- rutile chromium dioxide (001) surface (P42/mnm), 7.2 Å thick film: DFT (PBE) magnetic moment per atom 0.7 μB per atom
- Ge5Si9 (Imm2): SevenNet-l3i5 (machine-learned potential) E_f 0.0 eV per atom
- lanthanum lutetium oxide (LaLuO3) (P21/m), (010) surface, 5.6 Å thick film: DFT (PBE) EA 1.4 eV
- ordered PtGe0.5Si0.5 (Pmc21), As incorporated on the Ge sublattice, sublattice concentration 1/8: PET-OMat-S (machine-learned potential) energy of substitution 0.5 eV
- sodium bismuth sulfide (NaBiS2) (R-3m), (11-20) surface, 8.0 Å thick film: PBE+D3(BJ) (remark: doubtful: it includes the strain energy of another functional's geometry) surface formation energy 0.7 J/m^2
- B2 CoTi (110) surface, 8.4 Å thick film: DFT (PBE) electronic DOS in a window of about ±0.2 eV centered on the Fermi energy 0.822 states/eV per atom, near-E_F spin polarization 16.51 %, largest atomic spin magnetic moment 0.608 μB
- arsenic triselenide (As2Se3) (C2/m), 2D slab, 1-layer slab: HSE06 hybrid DFT calculated electronic band gap 1.3 eV; vs measured: bulk As2Se3 (phase not stated): optical gap = 1.78 eV (single crystal, 298 K, photon energy where absorption coefficient is 100 cm-1)
- TiVO4 (100) surface (Cmmm), 12.9 Å thick film: DFT (PBEsol) surface formation energy 0.4 J/m^2
- ordered SnSe0.5Te0.5 (R-3m), neutral Se vacancy defect, supercell size: 28 atoms: DFT (PBEsol) average outward breathing displacement of the defect's nearest neighbours -0.225 Å, max. displacement of host atoms 0.258 Å
- AuFeSe2 (11-20) surface (R3m), 8.2 Å thick film: DFT (PBE) (remark: doubtful: the cells may differ in a second way, such as a distortion that only some of them made, so their differences needn't come from the stated change) electronic DOS in a window of about ±0.2 eV centered on the Fermi energy 0.779 states/eV per atom, near-E_F spin polarization -33.15 %, largest atomic spin magnetic moment 2.437 μB
- TaMoSe4 (Pmmn), 2D slab, 2-layer slab: PBE+D3(BJ) calculated electronic band gap 0.0 eV
- ordered Hf0.5Ti0.5O2 (001) surface (P21/c), 10.4 Å thick film: DFT (PBE) calculated minimum direct band gap 2.626 eV
- Ga2NP (P3m1): WC electronic DOS in a window of about ±0.2 eV centered on the Fermi energy 0.079 states/eV per atom
- MgLuLi2 (110) surface (Fm-3m), 5.0 Å thick film: DFT (PBE) calculated electronic band gap 0.0 eV
- Fe3Co2 (R-3m): DFT (PBE) mean atomic volume 11 Å3/atom
- wurtzite indium antimonide (11-20) surface, 9.2 Å thick film: r2SCAN meta-GGA ionization potential 5.0 eV; vs measured: InSb (F-43m): ionisation energy = 4.8 eV (photoemission threshold)
- ordered Al0.5Ga0.5N (P-4m2), neutral Al vacancy defect, supercell size: 32 atoms: DFT (PBE) (remark: doubtful: the cell, or its vacuum, may be too small for this result) calculated width of the largest electronic gap close to E_F 1.391 eV, calculated highest occupied to lowest unoccupied eigenvalue gap 0.407 eV
- Si2CGe (P3m1), neutral Ge vacancy defect, supercell size: 36 atoms: r2SCAN+D3(BJ) electronic DOS in a window of about ±0.4 eV centered on the Fermi energy 0.129 states/eV per atom
- WSi3C4 (P-43m): DFT (PBE) E_f 0.2 eV per atom
- zirconium nitride chloride (ZrNCl), Br incorporated on the Cl sublattice in a sheet, sublattice concentration 1/8: MACE-MPA-0 (machine-learned potential) energy of substitution 0.4 eV
- WReS4, 2D slab: HSEsol (remark: doubtful: this k-mesh is coarse for a metal) workfunction 4.4 eV
- zinc thiogallate (ZnGa2S4), Al incorporated on the Zn sublattice in a sheet, sublattice concentration 1/4: r2SCAN+D4 workfunction 3.5 eV
- GeF2 (P41212): SevenNet-0 (machine-learned potential) mean atomic volume 17 Å3/atom; vs measured: GeF2 (P212121): volume = 16.73 Å³/atom (diffraction)
- CoNiSi4 (P4/mmm), neutral Co on the Ni site, supercell size: 24 atoms: DFT (PBE) electronic DOS in a window of about ±0.4 eV centered on the Fermi energy 0.225 states/eV per atom